First-principles data

Pd3Au3In2 [Pmmm], -1.5% uniaxial strain along [001] by PBEsol -> optical reflectance for 589 nm light 61.08 %, RI at 589 nm 2.335, k at 589 nm 3.588, k at 193 nm 1.802
Au₄Y₃As₄ [Immm] by r2SCAN -> mean atomic volume 21.6 Å³/atom
C₈H₆O₄ [P1̄], under 4 GPa by rev-vdW-DF2 -> mean atomic volume 8.0 Å³/atom [observed: C8H6O4 (P-1) at ambient pressure: volume 9.85 Å³/atom (298 K, diffraction)]
BiAlO₃ [C2/m] by PBE0 -> E_onset (α = 10 μm⁻¹) 4.879 eV, optical reflectance for 589 nm light 13.47 %, RI at 589 nm 2.159, k at 589 nm 0.000, RI at 193 nm 2.739, k at 193 nm 0.850
InAlSc₂S₆ [Cm] by rev-vdW-DF2 (remark: doubtful: the cells may differ in a second way, such as a distortion that only some of them made, so their differences needn't come from the stated change) -> calculated electronic band gap 1.04 eV
chalcopyrite AgGaS2 [I-42d], +1.6% biaxial strain in the (100) plane by GLLB-SC -> CBM effective mass 0.18 m_0
Cu₈Pd [I4/mmm], +1.2% axial strain in the [001] direction by GFN1-xTB (tight binding) -> elastic strain energy 0.202 meV/atom, uniaxial tensile stress (negative in compression) 0.443 GPa
CaLuCuS3 [Cmcm] by RS-DDH -> calculated direct band gap 2.540 eV
AlV₂ [Cmcm] by PBEsol -> mean atomic volume 13.6 Å³/atom
AgSr₂O₂I [R3̄m], same cell size and shape as Sr₂AgO₂Br by HSE06 -> CBM effective mass 0.81 m_0
C₈H₄Cr₂O₈P₂ [Cmce] by mBEEF (remark: doubtful) -> mh* (harmonic average over directions) 5.827 m_0
MoAl₃C₄ [R3̄m] by PBEsol -> mean atomic volume 9.7 Å³/atom